Simulation summary

tungsten digermanide(100) surface in I4/mmm, #139, film thickness 14.9 Å | r2SCAN | surface energy 2.1 J/m2
ScBiAl2O6 (scandium bismuth aluminum oxide) in R3, #146, Ge_Bi center, site fraction 1/4 | r2SCAN | net spin moment of the cell 0.999 μB | largest spin moment on one atom 0.322 μB
alpha-SnO in P4/nmm, F substituting for O, 1 in 16 | LDA | density of states within about 0.4 eV of the Fermi level 0.079 states/eV per atom
rock salt hafnium mononitride in Fm-3m, #225 | PBEsol (remark: doubtful: two programs disagree under PBEsol) | volume 11 Å³/atom; vs lab value: volume = 11.53 Å³/atom (diffraction)
intermetallic Hf3ScGa2Al2 in C2/m, #12 | PBE | density of states within about 0.4 eV of the Fermi level 0.758 states/eV per atom | energy of mixing from Sc2GaAl and Hf2GaAl in the Cmmm structure 17.74 meV/atom
NaLiTaNbO6 in C2 | PBE | lattice constant a 5.179 Å | lattice constant b 9.744 Å | lattice constant c 5.373 Å
Mg3ZnO4 (magnesium zinc oxide) in P4/mmm, #123, (110) face, film thickness 4.3 Å | PBE+D3(BJ) (remark: doubtful: it includes the strain energy of another functional's geometry) | surface energy 1.4 J/m2
monoclinic CoGe in C2/m, (100) surface, 11.4 Å film | MS2 (remark: doubtful: it includes the strain energy of another functional's geometry) | surface energy 2.1 J/m2
InGaAl2O6 (indium gallium aluminum oxide) in Cm, #8 | LDA | volume 11 Å³/atom
Nb4As3P in C2, #5 | PBE | volume 17 Å³/atom
ZnHg2SeTe2(100) surface in I-4m2, #119, film thickness 6.7 Å | SevenNet-0+D3(BJ) (machine-learned potential) | surface energy 0.3 J/m2
NaLi2Rh3O6 (sodium lithium rhodium oxide) in C2/m, #12 | PBEsol | volume 10 Å³/atom
Al4P3N in P-43m, Se substituting for P, 1 in 12 | PBEsol (remark: doubtful) | net spin moment of the cell 0.002 μB | largest spin moment on one atom 0.000 μB
TlGaTeS in R3m, sheet, 2 layers | LDA | density of states at the Fermi level 0.252 states/eV per atom
HfNb5N6 (hafnium niobium nitride) in P-6m2, #187 | vdW-DF-C09 | density of states within about 0.4 eV of the Fermi level 0.240 states/eV per atom
CuInSe2 in P-4m2, neutral Cu interstitial, 32-atom cell, from the pure elements | PBE | defect formation energy 1.6 eV